Simulation summary

Task: estimate the r²SCAN result for VO2 (P21/c).
Answer: mean atomic volume 9.2 Å³/atom
Experiment gives it a volume of 9.84 Å³/atom (diffraction).

Task: estimate the HSE06 result for FeRh4ZnCd2 (P4/mmm) (remark: not the ground state).
Answer: calculated band gap 0.00 eV

Task: estimate the HSE06 result for GaBiV2O8 (P-1) (on the lattice of InGaV2O8).
Answer: calculated direct gap Eg,dir 2.306 eV

Q: What does r²SCAN give for K3MoSe4 (I-43m)?
A: The average DOS within approximately ±0.2 eV of the Fermi level is 0.451 states/eV per atom, the spin polarisation in the vicinity of the Fermi level is 99.98 % and the maximum local spin moment is 0.856 μ_B.

Q: What does r²SCAN+D3(BJ) give for triclinic C₇H₅Br₂NO₂ (P-1) ([010] axis strained uniaxially by +2%)?
A: The calculated direct gap Eg,dir is 2.972 eV.

Q: What does MACE-MPA-0 (machine-learned potential) give for monoclinic calcium yttrium titanium oxide (Ca₂Y₃TiO₈) (Cm)?
A: The lowest optical-branch frequency at the BZ center (negative for an imaginary mode) is 46.20 1/cm.

Task: estimate the GGA-PBEsol result for Hf2Zr2N3 (R3m) (-0.8% uniaxial strain along [0001]).
Answer: average DOS within approximately ±0.2 eV of the Fermi level 0.637 states/eV per atom, strain energy 0.861 meV per atom and uniaxial stress (tension positive) -2.553 GPa

Task: estimate the PET-OMAD-S (machine-learned potential) result for rhombohedral scandium aluminum nitride (Sc₄Al₃N₇) (R3m).
Answer: mean atomic volume 9.9 Å³/atom

Task: estimate the LDA result for monoclinic C₇H₄Br₂Se (P2₁/m) (remark: doubtful).
Answer: mh* (harmonic average over directions) 2.611 m_0

Task: estimate the r²SCAN+rVV10 result for α-titanium(III) chloride (R-3).
Answer: maximum local spin moment 0.865 μ_B

Task: estimate the vdW-DF-C09 result for tetragonal lead cadmium sulfide (Pb₃CdS₄) (I4/mmm).
Answer: average DOS within approximately ±0.4 eV of the Fermi level 0.052 states/eV per atom

Q: What does GGA-PBEsol give for Ag3NbS3Se (R3m)?
A: The elastic Debye temperature θD is 195.3 K.

Q: What does r²SCAN give for hexagonal sodium beryllium arsenide (NaBeAs) (P6₃/mmc) (+1% (10-10) biaxial strain)?
A: The static relative permittivity is 11.1.

Q: What does HSE06+BSE give for monoclinic C₂H₁₂B₂N₂ (P2₁/c) (P = 2 GPa)?
A: The Eb (lowest direct exciton) is 1.254 eV, the excitation energy of the lowest-lying bright excitonic state is 6.754 eV and the n_BSE(589 nm) is 1.798.

Task: estimate the GGA-PBEsol result for BaRhF6 (R-3m).
Answer: net spin moment 0.12 μB per atom

Q: What does HSE06 give for tetragonal ordered Zr₀.₈Ti₀.₂Mg (P4/mmm) (+1% (001) biaxial strain)?
A: The average DOS within approximately ±0.2 eV of the Fermi level is 0.391 states/eV per atom.

Task: estimate the GGA-PBEsol result for Mg2ScTaO6 (R3).
Answer: elastic Debye temperature θD 593.8 K

Task: estimate the HSE06 result for tetragonal intermetallic Pd₂NiIn (P4/mmm).
Answer: lowest optical-branch frequency at the BZ center (negative for an imaginary mode) 119.1 1/cm

Q: What does optPBE-vdW give for Ru2Co4Ag (R3m)?
A: The net spin moment is 0.82 μB per atom.

Task: estimate the HSE06 result for orthorhombic intermetallic Mg₄PdRh (Cmmm) (remark: doubtful: it includes the strain energy of another functional's geometry).
Answer: E_form -0.57 eV atom⁻¹

Q: What does r²SCAN+D3(BJ) give for triclinic C₂₄H₁₂Cl₄N₄O₂S₈ (P-1) (P = 1 GPa)?
A: The a is 3.608 Å, the cell parameter along the b axis is 11.78 Å, the length of lattice vector c is 15.56 Å, the density is 2.020 g/cm³, the nearest-neighbor distance averaged over all atoms is 1.304 Å and the minimum first-shell coordination distance d_min of O is 1.254 Å.
Measurements on C24H12Cl4N4O2S8 (P-1) find a = 3.757, b = 12.243, c = 15.804 Å (293.1 K, X-ray diffraction, on the paper's own axes).

Q: What does GGA-PBEsol give for orthorhombic intermetallic W₂Ru₃IrCo₂ (Pmm2)?
A: The average DOS within approximately ±0.2 eV of the Fermi level is 0.734 states/eV per atom.

Q: What does HSE06 give for Mg2MnCl6 (C2/m) (spins ferromagnetic)?
A: The calculated band gap is 4.89 eV.

Q: What does BEEF-vdW give for orthorhombic ordered Mg₀.₂₅Cd₀.₇₅Se₀.₅Te₀.₅ (Cmmm)?
A: The mean atomic volume is 26.6 Å³/atom.